Simulation summary

Q: What does DFT (r2SCAN) give for TaSi in Pnma?
A: The rise of the highest Raman-active line for 1% of linear compression is 25.7 cm⁻¹.

Task: estimate the OFR2 result for Heusler Co2FeSn in Fm-3m.
Answer: largest atomic moment 3.05 μB, magnetisation 1.32 T, size of the spin polarisation at Fermi level 34 % and lead of parallel spins over the best other order 107 meV per magnetic atom
Experimentally, Co2FeSn (Fm-3m) has a saturation moment per atom of 1.295 μB (film, 5 K, magnetometry).

Task: estimate the r2SCAN+rVV10 result for ordered In0.8Ga0.2N in Cmc21.
Answer: volume 14.5 Å³ per atom

Task: estimate the evGW0 result for LiZnInAsP in Pmm2.
Answer: theoretical band gap 1.28 eV